Simulation summary

Calculations on a free-standing 2D crystal of GeSb$_{2}$STe$_{3}$ (+1.6% uniaxial strain along a shortest lattice vector) with DFT-PBEsol (remark: doubtful: the gap is so narrow that the bands may be crossed or inverted) yield a calculated smallest direct gap of 0.396 eV.

Calculations on Mg$_{3}$ZnO$_{4}$ (space group R-3m) with PBE+D3(BJ) yield a calculated smallest direct gap of 3.351 eV.

With DFT-HSE06, we obtain for Pb$_{4}$SSe$_{3}$ (space group P4/mmm) (-4.5% uniaxial strain along [001], other dimensions held) a calculated smallest direct gap of 0.292 eV.

Calculations on half-Heusler ZrPdSn with DFT-HSE06 yield a calculated smallest direct gap of 1.485 eV.

With DFT-HSE06, we obtain for CsBr (space group Fm-3m) (on the lattice of RbBr) a calculated smallest direct gap of 5.907 eV. In experiments on unstrained CsBr (Pm-3m), the band gap is 7.3 eV.

With DFT-r2SCAN, we obtain for CsGeI3 (space group R3m) (+1% biaxial strain in the (11-20) plane) a calculated smallest direct gap of 1.320 eV. In the lab, unstrained CsGeI3 (R3m) shows a band gap of 1.6 eV.

Calculations on In2S3 (space group R-3m) (+2% uniaxial strain along [1-100], other dimensions held) with HSE06@PBE yield a calculated smallest direct gap of 1.721 eV. As measured, unstrained In2S3 (β, tetragonal, spinel type, I41/amd) has a smallest direct gap of 2.03 eV.

Calculations on HZO (HfZrO$_{4}$) (space group Pmmn) with mBJ yield a calculated smallest direct gap of 5.291 eV.

Calculations on Cd$_{4}$SeTe$_{3}$ (space group P3m1) with RPBE yield a calculated smallest direct gap of 0.404 eV.

Calculations on Zr$_{3}$Si$_{3}$N$_{8}$ (space group R3) (-2.4% biaxial strain in the (0001) plane) with vdW-DF-C09 yield a calculated smallest direct gap of 2.507 eV.

With BLYP, we obtain for cubic perovskite rubidium zinc fluoride (+1.5% shear strain between [110] and [001]) a calculated smallest direct gap of 4.601 eV.

With LAK, we obtain for AlBN2 (space group P3m1) a calculated smallest direct gap of 5.939 eV.

Calculations on HfSnO$_{4}$ (space group Pmn2$_{1}$) (at 20 GPa) with HSEsol yield a calculated smallest direct gap of 5.106 eV.

With mBJ, we obtain for γ-silicon nitride a calculated smallest direct gap of 4.802 eV. As measured, it has a band gap of 4.8 eV (cubic spinel, powder, soft X-ray absorption and emission spectroscopy).

With DFT-HSE06, we obtain for TiGe2O6 (space group C2) (on the lattice of TiSi2O6) a calculated smallest direct gap of 6.160 eV.

With DFT-PBE, we obtain for wurtzite beryllium sulfide (space group P6$_{3}$mc) a calculated smallest direct gap of 5.059 eV.